First-principles data

According to r²SCAN, tetragonal GeS2 [I-42d] (on the lattice of SiS2) has a calculated direct band gap of 3.223 eV.

According to BEEF-vdW, TeAsBr [P3m1] (on the lattice of TeAsCl) has a calculated direct band gap of 1.015 eV.

According to HSE, BiCdSrK2Sb [I212121] (on the lattice of K2CaCdBiSb) has a calculated direct band gap of 0.964 eV.

At the r2SCAN+SOC level, monoclinic BiBaO3 [C2/m] (-2% biaxial strain in the (001) plane) shows a calculated direct band gap of 1.229 eV.

At the N12-SX level, Al2Ga2PAs3 [Cm] shows a calculated direct band gap of 1.839 eV.

In the lab, BP (F-43m) shows a smallest direct gap of 4.25 eV (film, photo- and electroreflectance). At the vdW-DF3-opt2 level, wurtzite BP [P63mc] (+1.6% uniaxial strain along [11-20]) shows a calculated direct band gap of 2.573 eV.

At the r²SCAN level, Na2S5 [C2/m] shows a calculated direct band gap of 1.626 eV.

According to DSH, B2NAs [I-42d] has a calculated direct band gap of 3.151 eV.

According to HSE12+SOC, Hg2Zn3S2Te3 [Imm2] has a calculated direct band gap of 0.820 eV and a directional harmonic mean hole mass ⟨1/mh*⟩⁻¹ of 0.197 m_0.

According to DD-r2SCANH, Ca5SrP3At3 [Cm] (at 4.5 GPa) has a calculated direct band gap of 2.969 eV.

According to GGA-PBEsol, TaNbCo2Si2 [P-4m2] (-1.5% biaxial strain in the (001) plane) has a calculated direct band gap of 1.215 eV.

At the RS-DDH level, Cs3NaMoWO8 [P3m1] shows a calculated direct band gap of 7.960 eV.